Hf1 O6 Ru1 Sr2 (I4/m), -2% biaxial strain in the (100) plane by PBE → volume 12.8 Å^3/atom
Au3 Li1 (Pm-3m) by PBEsol → volume 15.8 Å^3/atom [experiment: volume = 15.68 Å³/atom (diffraction)]
LaAgTa2O7 (I-4m2), +1% uniaxial strain along [110] by PET-MAD-S 1.6 (machine-learned potential) → volume 14.7 Å^3/atom
As1 Cr1 Ni1 (P-62m) by MACE-MPA-0 (machine-learned potential) → volume 13.5 Å^3/atom [experiment: volume = 13.09 Å³/atom (diffraction)]
Al2 La1 O6 Y1 (P4/mmm) by MACE-MPA-0 (machine-learned potential) → volume 10.7 Å^3/atom
Co4 Ru1 Si10 (R-3m) by GFN1-xTB (tight binding) → volume 14.3 Å^3/atom
O6 Re1 W1 (P4/mmm) by SevenNet-0 (machine-learned potential) → volume 14.0 Å^3/atom
O6 Ti1 Zr2 (Immm), at 10 GPa by rigid-ion Morse (force field) → volume 10.3 Å^3/atom
Hf3 O8 Ti1 (Amm2) by PET-OMat-S (machine-learned potential) → volume 11.0 Å^3/atom
CdHgTe2 (R3m), -1% uniaxial strain along [1-100] by LDA → volume 33.7 Å^3/atom
Al5 As6 Ga1 (Pm) by PBEsol → volume 22.9 Å^3/atom
N1 Ni4 (Pm-3m) by vdW-DF-C09 → volume 10.0 Å^3/atom